We ran DFT (r2SCAN) on a (112) slab of Ti₄VGa₃ intermetallic in I4/mmm and found that its workfunction is 4.13 eV. We ran RPBE on a (110) slab of palladium boride Pd₅B₂ in C2/c and found that its workfunction is 4.39 eV. Experiment gives Y2C (R-3m) a work function of 2.9 eV (polycrystal, photoelectron spectroscopy). When the (0001) surface of Y2C in R-3m is calculated with DFT-LDA, the workfunction is 3.91 eV. When a (111) slab of scandium aluminum silicide ScAl₂Si in P4/mmm is calculated with DFT (r2SCAN), the workfunction is 4.20 eV. When a (100) slab of BaAuSn₃ intermetallic in I4mm is calculated with DFT-LDA, the workfunction is 3.92 eV. When the (001) ordered Hf₂In₂.₅Al₀.₅ surface in C2/m is calculated with r2SCAN+rVV10, the workfunction is 4.36 eV. When a (231) slab of Co₄Pt intermetallic in I4/m is calculated with DFT (r2SCAN), the workfunction is 4.65 eV. When a (021) slab of CaNiAl₄ intermetallic in Cmcm (spin polarisation off) is calculated with DFT (r2SCAN), the workfunction is 3.47 eV. We ran DFT (r2SCAN) on the (210) surface of V6GeSi in Pm-3 and found that its workfunction is 4.23 eV. When a (001) slab of CaSc₂Au₃ intermetallic in P4/mmm is calculated with DFT (r2SCAN), the workfunction is 2.40 eV. When a (303̄1) slab of Co₃GaPb₂ intermetallic in P6/mmm is calculated with DFT (r2SCAN), the workfunction is 4.11 eV. When a (041) slab of tantalum gallium nitride Ta₄Ga₂N in Pbam is calculated with r2SCAN+rVV10, the workfunction is 4.16 eV. When a (201̄) slab of bismuth copper sulfide Bi₅Cu₄S₁₀ in C2/m is calculated with r2SCAN+rVV10, the workfunction is 5.15 eV. When the (201) surface of BiCuS in Pnma is calculated with DFT (r2SCAN), the workfunction is 4.32 eV. When a (101̄2) slab of HoZnIn intermetallic in P6₃/mmc is calculated with DFT (r2SCAN), the workfunction is 3.73 eV. We ran DFT (r2SCAN) on a (210) slab of hafnium cobalt germanide HfCoGe in Pnma and found that its workfunction is 4.36 eV.